crystal  symmetry  system  measured  theory  remark  result
Cr4V3  R3m, rhombohedral  (11-20) slab, 4.0 Å thick  -  SevenNet-l3i5 (machine-learned potential)  -  γ_surf 3.00 J m-2
kotulskite (PdTe)  P63/mmc, hexagonal  Pd-site Li, substituted fraction x = 1/16  -  r²SCAN  -  ΔE_sub -0.95 eV
TiV3  Cmcm, orthorhombic  -  -  MEAM (force field)  doubtful: it relaxed to a cell whose proportions differ from the given one's by over 8%  K_0 146 GPa
Al3Ba2Ga4Mg  C222, orthorhombic  Ga-site Pb (site 3 of 3), substituted fraction x = 1/12  -  r²SCAN  -  lattice parameter a 6.491 Å; b lattice parameter 6.523 Å; unit cell dimension c 11.25 Å; mean distance between the dopant and its 5 nearest neighbours 2.903 Å; change in average atomic volume 1.877 %
LaMgNO  Pca21, orthorhombic  -  -  HSE06  -  calculated widest DOS gap near the Fermi level E_F 2.535 eV; calculated energy separation between the highest filled and lowest empty states 2.535 eV
GeO  -  O-site F in a sheet, substituted fraction x = 1/16  -  PBEsol  -  calculated widest DOS gap near the Fermi level E_F 1.487 eV; calculated energy separation between the highest filled and lowest empty states 0.000 eV
Ag5Al6AuSc6  P3, trigonal  -  -  PET-OMAD-S (machine-learned potential)  -  ΔH_f -0.47 eV per atom
F4MgO4V3  Pm, monoclinic  neutral vacancy on the vanadium sublattice (next to 6 O), 24-atom supercell  -  MS-B86bl  -  total spin magnetic moment of the cell 5 Bohr magnetons; maximum site-projected spin moment 1.503 Bohr magnetons
KPbP  P63mc  (11-20) surface, 8.3 Å film  -  SCAN+rVV10  -  EA 2.70 eV
delafossite AgInO2  R-3m, rhombohedral  In-site Re, substituted fraction x = 1/7  undoped AgInO2 (3-layer polytype, R-3m): band gap 2.05 eV (powder, diffuse reflectance)  B1WC  doubtful: the moment doesn't fit the electron count, so bands are partly filled on this k-mesh  calculated widest DOS gap near the Fermi level E_F 0.552 eV; calculated energy separation between the highest filled and lowest empty states 0.000 eV; total spin magnetic moment of the cell 2.749 Bohr magnetons; maximum site-projected spin moment 2.424 Bohr magnetons
C3Hf2Nb  P-3m1, trigonal  neutral Nb antisite on the Hf site, 24-atom supercell  -  PBEsol  -  N(E) within ~0.4 eV of E_F 0.262 states/eV per atom
LaRu4Y  F-43m, cubic  neutral Ru antisite on the Y site, 24-atom supercell  -  optPBE-vdW  -  N(E) within ~0.4 eV of E_F 1.454 states/eV per atom
TiVZn4  P4/mmm  (110) surface, 3.8 Å film  -  WC  -  work function 3.45 eV
C3P2Ti5  R-3m, rhombohedral  C-site B (site 1 of 2), substituted fraction x = 1/12  -  r²SCAN+D3(BJ)-ATM  -  ΔE_sub 1.06 eV
K2NbO4Rb  I-42m, tetragonal  (100) slab, 11.8 Å thick  -  r²SCAN  doubtful: it includes the strain energy of another functional's geometry  γ_surf 0.35 J m-2
beta-BMo  Cmcm, orthorhombic  (100) slab, 6.3 Å thick  -  AM05  -  work function 4.09 eV
Ni2PdSc4Zn  R-3m, rhombohedral  (10-10) slab, 6.5 Å thick  -  r²SCAN  -  N(E) within ~0.2 eV of E_F 0.768 states/eV per atom
SnTi3  Pm-3m, cubic  Sn-site Cr, substituted fraction x = 1/8  -  PET-OMat-S (machine-learned potential)  -  ΔE_sub 1.69 eV
BiIn2Mg  P4/mmm, tetragonal  In-site Tl, substituted fraction x = 1/16  -  LDA  -  N(E) within ~0.4 eV of E_F 0.419 states/eV per atom
RuCuZn2  R-3m  (10-10) surface, 7.7 Å film  -  r²SCAN  -  γ_surf 1.62 J m-2
O3SnZn  Pnc2, orthorhombic  neutral Sn antisite on the Zn site, 40-atom supercell, elemental reference states  -  SCAN  doubtful: it includes the strain energy of another functional's geometry  formation enthalpy 2.06 eV
Hf2Se5Te3Zr2  P3m1, trigonal  neutral Hf antisite on the Zr site (site 1 of 2), 36-atom supercell, elemental reference states  -  rev-vdW-DF2  -  formation enthalpy 0.15 eV
Mg2MnS6Sc2  -  film with its surfaces parallel to the (110) planes, thickness t ≈ 10 Å (ordered-cell indices), O substitution at the outermost S sites  -  PBEsol  -  VBM depth below vacuum 3.84 eV
Ni2B  Fm-3m  neutral B vacancy, 24-atom cell  -  PBEsol  -  N(E) within ~0.4 eV of E_F 0.578 states/eV per atom
HfMgO7Ti2  C2, monoclinic  neutral native Ti interstitial, 33-atom supercell  -  HSE06  doubtful: two programs disagree under PBEsol  calculated widest DOS gap near the Fermi level E_F 2.791 eV; total spin magnetic moment of the cell 4 Bohr magnetons
SrAu2SiSe4  I222  (100) surface, 6.6 Å film  -  HISS  doubtful: it includes the strain energy of another functional's geometry  γ_surf 0.30 J m-2
RbGaPH  P3m1  (11-20) surface, 7.9 Å film  -  HISS  -  VBM depth below vacuum 4.11 eV
IrNb  Pmma, orthorhombic  Nb-site Cu (site 2 of 2), substituted fraction x = 1/12  -  HSE06  -  N(E) within ~0.4 eV of E_F 0.559 states/eV per atom
BiSbSnZn  Cc, monoclinic  -  -  PBEsol  -  average volume per atom 32.3 Å³ per atom
Ni5Rh3  I-4m2, tetragonal  neutral vacancy on the Ni sublattice (next to 6 Ni and 6 Rh), 32-site supercell, μ_Rh at the Rh-rich limit  -  PBEsol  -  formation enthalpy 1.76 eV
Ba2LaAg6  -  (10-10) film, about 7 Å thick ({11-20} on the underlying hexagonal axes)  -  LDA  doubtful  N(E) within ~0.2 eV of E_F 0.691 states/eV per atom
Ag2In  P-6m2, hexagonal  In-site Zn (site 1 of 3), substituted fraction x = 1/16  -  HSE06  doubtful  N(E) within ~0.4 eV of E_F 0.218 states/eV per atom